Computed values

(110) ScNi₅Al₄ surface [P4/mmm, #123], 6.1-Å-thick slab; SG4; near-Fermi-level density of states (DOS, window half-width ≈ 0.2 eV) 0.602 states/eV per atom
(100) Cs₂HgClBr₃ surface [Immm, #71], 13.6-Å-thick slab; HSE06 hybrid DFT; γ_surf 0.12 J m-2
LiSb₃O₄Cl₂ [Amm2, #38]; r2SCAN+rVV10; calculated direct gap E_g,dir 2.981 eV
BaAuIn₂Ge [I4mm, #107]; r2SCAN meta-GGA; lattice parameter a 4.690 angstrom; unit cell dimension c 11.78 angstrom
MgGa3 [Pm-3m], (111) surface, 9.5 Å film; r2SCAN+SOC (remark: doubtful: the k-mesh, or the interpolation on it, may be too coarse); near-Fermi-level density of states (DOS, window half-width ≈ 0.2 eV) 0.366 states/eV per atom
In₇GaTe₃Se₅ [P3m1, #156], neutral In vacancy (VIn) (site 1 of 7), 48-atom supercell; r2SCAN+D3(BJ) (remark: doubtful); total magnetization of the cell 0.367 μB; highest spin moment of any atom 0.041 μB
(100) AgPSe surface [Pnma, #62], 12.3-Å-thick slab; HISS+SOC (remark: doubtful: it includes the strain energy of another functional's geometry); γ_surf 0.19 J m-2
(11-20) NiAg₂Al₅ surface [R3m, #160], 4.3-Å-thick slab; HSE06 hybrid DFT (remark: doubtful: the cells may differ in a second way, such as a distortion that only some of them made, so their differences needn't come from the stated change); E_vac − E_F 4.42 eV
NbAsSe₅ [P2₁/m, #11], two-dimensional structure, 1L nanosheet; r2SCAN+D3(BJ); ΔE_f -0.40 eV atom⁻¹
(100) RuNbO₄ surface [P-42₁m, #113], 7.2-Å-thick slab; r2SCAN meta-GGA; mean nearest-neighbour (NN) spacing 1.897 angstrom; distance between the top and bottom atomic planes of the slab 6.927 angstrom; min. internuclear distance 1.827 angstrom
BaAuSn [P6₃/mmc, #194]; DFT (PBEsol); near-Fermi-level density of states (DOS, window half-width ≈ 0.2 eV) 1.040 states/eV per atom; Voigt–Reuss–Hill shear modulus 16.61 GPa; VRH Young's modulus 44.60 GPa; elastic tensor component C11 90.89 GPa; elastic tensor component C12 60.29 GPa; elastic tensor component C13 29.91 GPa
LiNbO3-type lithium metatantalate, Li-site Ge (GeLi), 1 out of 8; r2SCAN+D3(BJ); calculated widest band gap in the vicinity of the Fermi level 2.474 eV; calculated gap between the highest occupied and lowest unoccupied levels 0.000 eV [experimental value: undoped LiTaO3 (R3c): optical gap = 4.64 eV (single crystal, optical absorption)]